1. orthorhombic Cu2 Ge1 Hg1 Se2 Te2 [Fmm2, orthorhombic], neutral selenium-on-germanium antisite defect, supercell size: 32 atoms: DFT (r2SCAN) density of states within about 0.4 eV of the Fermi level 0.218 states/eV per atom
2. Sr2Pt5Ag5 [Pmmm]: DFT (LDA) density of states within about 0.4 eV of the Fermi level 0.390 states/eV per atom
3. orthorhombic N5 Ti3 Zr2 [Immm, orthorhombic], neutral titanium-on-zirconium antisite defect, supercell size: 50 atoms: DFT (r2SCAN) density of states within about 0.4 eV of the Fermi level 0.426 states/eV per atom
4. tetragonal Si2 Y3 [P4/mbm, tetragonal], neutral helium interstitial defect, supercell size: 30 atoms: DFT (PBEsol) density of states within about 0.4 eV of the Fermi level 0.834 states/eV per atom
5. monoclinic Ni1 Pd1 Ru2 Si4 [Pm, monoclinic]: HSE12 density of states within about 0.4 eV of the Fermi level 0.149 states/eV per atom
6. Cr4CP3 [C2]: DFT (PBEsol) density of states within about 0.4 eV of the Fermi level 0.682 states/eV per atom, energy of mixing from CrP and CrC in the Cmcm structure 108.4 meV/atom
7. tetragonal La2 Pt3 Si4 V1 [P-4m2, tetragonal]: DFT (r2SCAN) density of states within about 0.4 eV of the Fermi level 0.456 states/eV per atom, spin polarisation near the Fermi level 6.50 %, largest spin moment on one atom 2.057 μB
8. tetragonal Ca2 Ga3 Si1 Zn4 [P-4m2, tetragonal]: r²SCAN-L density of states within about 0.4 eV of the Fermi level 0.308 states/eV per atom
9. Hf3TaNb3C7 [Cm], neutral C vacancy (site 5 of 7), 42-atom cell: DFT (LDA) density of states within about 0.4 eV of the Fermi level 0.278 states/eV per atom
10. orthorhombic Ag1 Mg5 Zn2 [Fmmm, orthorhombic], copper substitutional on zinc, sublattice concentration 1/8: DFT (PBEsol) density of states within about 0.4 eV of the Fermi level 0.317 states/eV per atom
11. trigonal Ag1 Pd2 Sn2 [P-3m1, trigonal]: DFT (PBEsol) density of states within about 0.4 eV of the Fermi level 0.303 states/eV per atom
12. La2AlSi [Pmc21], neutral Al-on-La antisite (7-fold site), 32-atom cell: hybrid DFT (HSE06) density of states within about 0.4 eV of the Fermi level 0.631 states/eV per atom
13. tetragonal Ag1 Cu1 Ge2 La1 [I-4m2, tetragonal], neutral lanthanum self-interstitial, supercell size: 25 atoms: DFT (PBEsol) density of states within about 0.4 eV of the Fermi level 0.358 states/eV per atom
14. tetragonal Al2 Sc1 Zr9 [P4/mmm, tetragonal], neutral vacant zirconium site (site 4 of 4), supercell size: 24 atoms: DFT (r2SCAN) density of states within about 0.4 eV of the Fermi level 1.056 states/eV per atom
15. Mo2 Nb1 Se4 Te2, freestanding sheet: DFT (LDA) (remark: doubtful: the cell's symmetry or starting geometry may have kept it from a lower structure) density of states within about 0.4 eV of the Fermi level 0.502 states/eV per atom
16. tetragonal Ba2 Ga1 Sn4 Zn3 [P-4m2, tetragonal]: SOGGA11 density of states within about 0.4 eV of the Fermi level 0.309 states/eV per atom
17. trigonal Ge3 Y2 Zn6 [P31m, trigonal], neutral germanium self-interstitial, supercell size: 33 atoms: DFT (r2SCAN) density of states within about 0.4 eV of the Fermi level 0.211 states/eV per atom
18. cubic Co1 Pt7 [Fm-3m, cubic]: PBEsol+SOC density of states within about 0.4 eV of the Fermi level 1.378 states/eV per atom, largest spin moment on one atom 2.044 μB, largest orbital moment on one atom, in size 0.048 μB
19. Rb2WClBr5 [I4mm]: DFT (r2SCAN) density of states within about 0.4 eV of the Fermi level 0.821 states/eV per atom
20. orthorhombic Co6 Mg1 Zn6 [Immm, orthorhombic]: hybrid DFT (HSE06) density of states within about 0.4 eV of the Fermi level 0.233 states/eV per atom, spin polarisation near the Fermi level 22.68 %, largest spin moment on one atom 1.892 μB
21. Ta2WMoSe8 [P1], As substituting for Se (site 7 of 8), 1 in 16: r²SCAN+rVV10 (remark: doubtful: the cells may differ in a second way, such as a distortion that only some of them made, so their differences needn't come from the stated change) density of states within about 0.4 eV of the Fermi level 0.444 states/eV per atom
22. orthorhombic N4 Nb1 Ti1 W2 [Amm2, orthorhombic], neutral vacant tungsten site (site 2 of 2), supercell size: 24 atoms: r²SCAN+SOC density of states within about 0.4 eV of the Fermi level 0.215 states/eV per atom
23. B2 CoAl [Pm-3m], Ru substituting for Co, 1 in 16: MS-PBEl density of states within about 0.4 eV of the Fermi level 0.355 states/eV per atom
24. tetragonal Bi1 In2 Pt9 [P4/mmm, tetragonal], neutral vacant platinum site (site 2 of 4), supercell size: 24 atoms: HISS density of states within about 0.4 eV of the Fermi level 0.303 states/eV per atom
25. cubic Sc4 Si3 [I-43d, cubic]: HSE03 density of states within about 0.4 eV of the Fermi level 0.396 states/eV per atom
26. tetragonal Al9 Hf2 Sc1 [P4/mmm, tetragonal]: DFT (r2SCAN) density of states within about 0.4 eV of the Fermi level 0.347 states/eV per atom
27. monoclinic C1 Mo1 N2 Ta2 [Pm, monoclinic]: vdW-DF density of states within about 0.4 eV of the Fermi level 0.223 states/eV per atom
28. monoclinic Hf5 N6 Y1 [C2/m, monoclinic], neutral vacant nitrogen site (site 2 of 2), supercell size: 36 atoms: hybrid DFT (HSE06) density of states within about 0.4 eV of the Fermi level 0.258 states/eV per atom
29. tetragonal As1 Bi1 Cd2 Cs2 [P4mm, tetragonal], neutral vacant arsenic site, supercell size: 24 atoms: DFT (r2SCAN) density of states within about 0.4 eV of the Fermi level 0.158 states/eV per atom
30. MnCo2Ge [Fm-3m]: DFT (PBEsol) density of states within about 0.4 eV of the Fermi level 0.400 states/eV per atom, spin polarisation near the Fermi level 62.66 %, largest spin moment on one atom 2.987 μB [experiment: ordered moment 3.25 μB (for Mn, XMCD)]
31. rhombohedral In1 N1 Ti2 [R-3m, rhombohedral], gallium substitutional on indium, sublattice concentration 1/7: DFT (r2SCAN) density of states within about 0.4 eV of the Fermi level 0.531 states/eV per atom
32. orthorhombic Nb2 Se8 Ta1 W1 [Pmm2, orthorhombic]: N12 density of states within about 0.4 eV of the Fermi level 0.593 states/eV per atom